Calculated properties

* alpha-Co (P63/mmc), -1% [1-100] uniaxial strain: PBEsol+SOC D(E) averaged from about 0.2 eV below to about 0.2 eV above E_F 0.867 states/eV per atom, largest local magnetic moment (spin contribution) 1.577 Bohr magnetons, maximum absolute local orbital moment 0.070 Bohr magnetons [experiment: unstrained Co (P63/mmc): ordered moment = 1.71 μB (powder, for Co)]
* Sn2NbTe6 (C2/m): HSE D(E) averaged from about 0.2 eV below to about 0.2 eV above E_F 0.416 states/eV per atom
* TaNb2Cr2Mo (Cmmm): HSE12 D(E) averaged from about 0.2 eV below to about 0.2 eV above E_F 0.541 states/eV per atom
* Ba2CuAgN (P4/mmm): WC D(E) averaged from about 0.2 eV below to about 0.2 eV above E_F 0.535 states/eV per atom
* SnTiSSe3 (P3m1): rVV10 D(E) averaged from about 0.2 eV below to about 0.2 eV above E_F 0.158 states/eV per atom, G_VRH 19.63 GPa, E_Hill 49.94 GPa, single-crystal elastic constant C11 107.6 GPa, single-crystal elastic constant C12 28.96 GPa, single-crystal elastic constant C13 16.81 GPa
* Mn4ZnAl (Cmmm): optB88-vdW D(E) averaged from about 0.2 eV below to about 0.2 eV above E_F 0.837 states/eV per atom
* hexagonal Fe3Sn, +1.2% equibiaxial strain in (0001): SCAN+rVV10 D(E) averaged from about 0.2 eV below to about 0.2 eV above E_F 0.599 states/eV per atom, spin polarization near E_F -32.59 %, largest local magnetic moment (spin contribution) 2.695 Bohr magnetons, strain energy E_s 5.307 meV atom⁻¹, mean in-plane stress (negative in compression) 3.229 GPa [experiment: unstrained Fe3Sn (P63/mmc): ordered moment = 2.27 μB (single crystal, for Fe, 2 K, SQUID saturation magnetisation per Fe)]
* TaPtSe3Te (Cm): SCAN+rVV10 (remark: doubtful: the average over energy may be far from the value at the Fermi level itself, and can even change the other way) D(E) averaged from about 0.2 eV below to about 0.2 eV above E_F 0.533 states/eV per atom
* CoPt3 (Pm-3m), +3% (001) biaxial strain, out-of-plane dimension fixed: GGA-PBEsol D(E) averaged from about 0.2 eV below to about 0.2 eV above E_F 1.490 states/eV per atom, average electron speed at the Fermi level 2.929 10⁵ m/s, spin polarization near E_F -43.41 %, largest local magnetic moment (spin contribution) 2.053 Bohr magnetons, strain energy E_s 41.63 meV atom⁻¹, mean in-plane stress (negative in compression) 14.55 GPa [experiment: unstrained CoPt3 (L1_2 ordered, Pm-3m): ordered moment = 1.64 μB (for Co, bulk, chemically ordered, polarized neutron scattering)]
* RhPd3 (I4/mmm): r²SCAN (remark: doubtful: two programs disagree under PBEsol) D(E) averaged from about 0.2 eV below to about 0.2 eV above E_F 0.948 states/eV per atom, largest local magnetic moment (spin contribution) 1.336 Bohr magnetons, direction-averaged Drude plasma frequency 6.097 eV, ω_p (basal plane) 6.489 eV
* AuGeAs2 (C2/m): HSE D(E) averaged from about 0.2 eV below to about 0.2 eV above E_F 0.255 states/eV per atom, average electron speed at the Fermi level 10.30 10⁵ m/s, G_VRH 38.04 GPa, E_Hill 97.16 GPa, Poisson's ratio (Hill) 0.277, longitudinal sound speed in the polycrystalline material 3.780 km s⁻¹
* WP2 (C2/m): r²SCAN+SOC D(E) averaged from about 0.2 eV below to about 0.2 eV above E_F 0.266 states/eV per atom
* Zn2Sc6O (Fm-3m), on the lattice of Mg2Sc6O: HSEsol D(E) averaged from about 0.2 eV below to about 0.2 eV above E_F 0.775 states/eV per atom
* Hf2TaMo3 (Cmm2): LDA D(E) averaged from about 0.2 eV below to about 0.2 eV above E_F 1.078 states/eV per atom
* V5Zn (Cmmm): HSE D(E) averaged from about 0.2 eV below to about 0.2 eV above E_F 0.702 states/eV per atom
* Ga3Al2N4P (R3m): HSE12 D(E) averaged from about 0.2 eV below to about 0.2 eV above E_F 0.032 states/eV per atom